First-principles data

We ran GW (G0W0@r2SCAN) on γ-calcium sulphate in P6₄22 and found that its theoretical smallest valence-to-conduction band separation at the same k-point is 9.39 eV, its QP renormalization factor Z_VBM is 0.81 and its renormalisation factor Z at the conduction-band minimum is 0.89. We ran r2SCAN+U on BaLaTi₂O₆ in P4/mmm and found that its CIELAB lightness is 39, its CIE a* is -5, its color parameter b* is -5 and its C*_ab is 7. When Ho2Ni3Si5 in Ibam is calculated with DFT-r2SCAN, the average atomic basin volume of holmium from Bader analysis is 14.8 Å3, the average atomic basin volume of nickel from Bader analysis is 14.2 Å3 and the average atomic basin volume of silicon from Bader analysis is 14.9 Å3. We ran DFT-r2SCAN on Y₆AgSi₂S₁₄ in P1 and found that its E(VB) − E(VB−1) in the spin channel of the valence-band maximum is 0.01 eV. We ran DFT-r2SCAN on Cr₂CoIr₅ in Amm2 and found that its enthalpy of formation is -0.2 eV atom⁻¹. We ran r2SCAN+rVV10 on K₄TlCe₃Se₈ in R3̄m and found that its 6s-projected local density of states at the Fermi level per eV per thallium atom is 0.80, its 6p-projected local density of states at the Fermi level per eV per thallium atom is 0.014, its 5d-projected local density of states at the Fermi level per eV per cerium atom is 0.11, its 4f-projected local density of states at the Fermi level per eV per cerium atom is 4.58 and its 4p-projected local density of states at the Fermi level per eV per selenium atom is 0.15. When ZrCoPdZn in F4̄3m is calculated with DFT-r2SCAN, the mean atomic volume is 15 Å³ per atom. We ran DFT-r2SCAN on Ca₂Au₇Ge₂ in C2/m and found that its 5d orbital population per Au atom (occupied states) is 9.7, its centre of gravity of the occupied Au 5d states with respect to the Fermi energy is -4.68 eV, its 4s orbital population per Ge atom (occupied states) is 1.7, its centre of gravity of the occupied Ge 4s states with respect to the Fermi energy is -8.74 eV, its 4p orbital population per Ge atom (occupied states) is 3.2 and its centre of gravity of the occupied Ge 4p states with respect to the Fermi energy is -3.60 eV. When zinc(II) selenide in P6₃mc is calculated with DFT-r2SCAN, the theoretical smallest valence-to-conduction band separation at the same k-point is 1.88 eV. In the lab, ZnSe (F-43m) shows a band gap of 2.82 eV. When Al₂Te₂Se in Imm2 is calculated with r2SCAN+rVV10, the B/G ratio is 1.58, the longitudinal wave velocity is 3.57 km s⁻¹, the transverse elastic wave velocity v_t is 2.09 km s⁻¹, the Debye velocity is 2.32 km s⁻¹, the Debye temperature θ_D is 223 K and the κ_ph,min is 0.45 W/m·K. When Cs₂Pa₂NpSe₆ in C2/m is calculated with r2SCAN+rVV10, the electronic density of states N(E_F) with SO coupling is 0.39 per eV per atom. We ran DFT-r2SCAN on CaAlTaO5 in C2/c and found that its mean atomic volume is 13 Å³ per atom. Experimentally, CaAlTaO5 (P21/c) has a volume of 12.47 Å³/atom (170 K, diffraction).